BaSr3AsGe3 [Pmm2] / r2SCAN (remark: doubtful: the k-mesh, or the interpolation on it, may be too coarse; without LO-TO splitting) / ω<sub>max</sub>(Γ) 171 cm⁻¹
BaSI [C2/m] / r2SCANh / volume per atom 37.1 Å³/atom
tetragonal SrHfPdAs2 [I-4m2], same cell size and shape as SrHfNiAs2 / HISS / computed lowest direct bandgap 0.537 eV
CdZn<sub>2</sub>Se<sub>2</sub>S [Cc] / PBEsol / electron effective mass 0.10 mₑ
AgCuCo2O4 [P-6m2], on the lattice of AgCuFe2O4 / HSE03 / computed band gap 1.90 eV
Tl<sub>2</sub>BaSn<sub>2</sub>Te<sub>4</sub> [C2/m], -3% uniaxial strain along [010] / r2SCAN / ΔE vs. the undeformed cell 4.417 meV/atom / uniaxial stress σ (positive in tension) -1.295 GPa
Ca4Au2AsP [P2/m] / HSE06 / volume per atom 27.8 Å³/atom
Mg2Zn3S2Te3 [R3m] / LDA / hole conductivity effective mass (directional harmonic mean) 0.280 mₑ
In<sub>3</sub>Ga<sub>3</sub>NAs<sub>5</sub> [Pmm2] / PBEsol / E<sub>f</sub> -0.13 eV/atom
CdP2 [I4122] / LDA / volume per atom 20.9 Å³/atom [experiment: CdP2 (Pna21): volume = 23.07 Å³/atom (diffraction)]
quartz (SiO<sub>2</sub>) [P3<sub>2</sub>21], +0.5% uniaxial strain along [0001] / PBEsol / lowest ω<sub>opt</sub>(Γ) (< 0 if imaginary) 118.8 cm⁻¹ / isotropic average of the lattice thermal conductivity tensor at 300 K 4.844 W/m·K / κ<sub>L</sub> perpendicular to c at 300 K 3.858 W/m·K / κ<sub>ph</sub> ∥ c at 300 K 6.817 W/m·K / isotopically pure lattice thermal conductivity κ<sub>pure</sub> at 300 K, averaged over x, y and z 4.854 W/m·K [experiment: unstrained SiO2 (P3121): thermal conductivity = 6.2 W/(m K) (in the basal plane, 295 K, beam-offset frequency-domain thermoreflectance); unstrained SiO2 (quartz, P3121): thermal conductivity = 7.6 W/(m K) (293 K), thermal conductivity = 11.1 W/(m K) (single crystal, along c, 311 K, high vacuum apparatus)]
wurtzite GaP, +0.75% biaxial strain in the (10-10) plane / r2SCAN+D3(BJ)-ATM / static ε<sub>r</sub> 11.1 [experiment: unstrained GaP (zincblende, F-43m): static permittivity = 11 (300 K)]
VTi<sub>2</sub>W<sub>3</sub> [P4/mmm] / r2SCAN / density of electronic states g(E) within roughly 0.2 eV on either side of the Fermi level 1.362 states/eV per atom
SnGe<sub>3</sub>C<sub>8</sub> [P3m1] / PBEsol / bulk modulus K 192 GPa
Zn5S3Se2 [I-4m2] / r2SCAN / volume per atom 20.8 Å³/atom
ZrZnGa [C2/m] / PBEsol / density of electronic states g(E) within roughly 0.2 eV on either side of the Fermi level 0.335 states/eV per atom / Voigt–Reuss–Hill shear modulus 75.95 GPa / VRH-averaged elastic modulus E 189.1 GPa / direction-averaged ω<sub>p</sub> 3.312 eV / (ρλ)_avg over directions 22.15 10⁻¹⁶ Ω m² / Poisson's ratio (Hill) 0.245
IrPtCuGa [F-43m] / HSE06 / density of electronic states g(E) within roughly 0.2 eV on either side of the Fermi level 0.258 states/eV per atom / mean Fermi velocity ⟨v<sub>F</sub>⟩ 8.439 10⁵ m/s / Voigt–Reuss–Hill shear modulus 80.81 GPa / VRH-averaged elastic modulus E 217.0 GPa / elastic constant C<sub>11</sub> 292.7 GPa / elastic constant C<sub>12</sub> 198.3 GPa
Y<sub>2</sub>Ni<sub>2</sub>GeSi [P-6m2], on the lattice of La2Ni2GeSi / PBEsol+U / density of electronic states g(E) within roughly 0.2 eV on either side of the Fermi level 0.928 states/eV per atom
ZrVW<sub>2</sub> [P4/mmm] / LDA / volume per atom 15.8 Å³/atom
HfSSe [P3m1], at 2 GPa / GW (G₀W₀@r2SCAN) / computed band gap 1.08 eV
CdH4O2Br2 [C2/m] / HSE06 / computed lowest direct bandgap 4.470 eV
Ba<sub>2</sub>SbZnN [P4/mmm] / PBEsol / crystallographic density D<sub>x</sub> 5.753 g/cm³ / mean nearest-neighbour distance 2.718 Å / lattice constant a 5.523 Å / length of lattice vector c 4.503 Å / ⟨d<sub>NN</sub>⟩ (Sb site, 2-fold coordination) 2.251 Å
YLuF2Cl4 [C2] / PBEsol / bulk modulus K 65 GPa
Sr<sub>2</sub>Ge [Fm-3m] / AM05 / electron effective mass 0.15 mₑ
CaMgInZn<sub>3</sub> [I4/mmm] / HSE06 / E<sub>f</sub> -0.10 eV/atom
Si<sub>2</sub>TeS<sub>3</sub> [Cm] / rVV10 (remark: doubtful: the cell and its end members may not have kept one structure) / excess enthalpy over a mechanical mixture of Ibam SiS<sub>2</sub> and Ibam SiTe<sub>2</sub> 26.80 meV/atom
NbSnS<sub>2</sub>Se<sub>2</sub> [P-3m1], -2.4% biaxial strain in the (0001) plane / r2SCAN / density of electronic states g(E) within roughly 0.2 eV on either side of the Fermi level 0.330 states/eV per atom
Cs4Ag2PAs [Amm2] / r2SCAN+D4 / hole conductivity effective mass (directional harmonic mean) 1.182 mₑ
ZnGeN<sub>2</sub> [R-3m], +1% biaxial strain in the (10-10) plane / DD-r2SCANH / computed lowest direct bandgap 2.182 eV [experiment: unstrained ZnGeN2 (Pna21): band gap = 3.3 eV (approximate value)]
NbW<sub>3</sub>CN<sub>3</sub> [Pmm2] / r2SCAN+SOC / E<sub>f</sub> -0.51 eV/atom
KBaSb [F-43m] / PBEsol / lowest ω<sub>opt</sub>(Γ) (< 0 if imaginary) 94.53 cm⁻¹ / relative permittivity ε<sub>r</sub> (electronic contribution, averaged over directions) 6.249 / orientationally averaged refractive index in the long-wavelength limit 2.500 / birefringence (n<sub>e</sub> − n<sub>o</sub>) 0.000
Nb<sub>3</sub>Ru [Immm] / HSE06 (remark: doubtful: it includes the strain energy of another functional's geometry) / E<sub>f</sub> -0.30 eV/atom